Compound, Space group, System, expt., Functional, Remark, Result
chalcopyrite lithium gallium ditelluride, "I-42d, No. 122", -, -, PBE+D3, -, formation enthalpy -0.6 eV per atom
A15 Ti3Ir, -, -, a = 5.009 Å (A15), LAK, -, cell length a 5.058 angstrom
SrMgF4, P21, -, -, optB86b-vdW, -, formation enthalpy -3.9 eV per atom
CsSbSe2, "P21/c, No. 14", geometry from r2SCAN plus rVV10 nonlocal correlation, -, "r2SCAN+rVV10 with independent particles and HSE06's gap, where absorption reaches 1 per μm", "by direct transitions alone, 0.30 eV above the indirect gap", computed Eg^opt 2.23 eV
cubic strontium titanium oxide, -, -, volume = 11.91 Å³/atom (diffraction), B3LYP, -, average volume per atom 12 Å³/atom
cubic spinel cadmium dichromium tetraoxide, -, -, -, r2SCAN0, -, computed minimum vertical gap between the valence and conduction bands 5.56 eV
D024 HfPd3, -, -, volume = 15.57 Å³/atom (diffraction), vdW-DF2, -, average volume per atom 18 Å³/atom
CaTi2O4-type magnesium chromite, -, -, -, vdW-DF3-opt2, -, elastic stiffness coefficient c33 372 GPa; elastic stiffness coefficient c44 121 GPa; elastic stiffness coefficient c66 124 GPa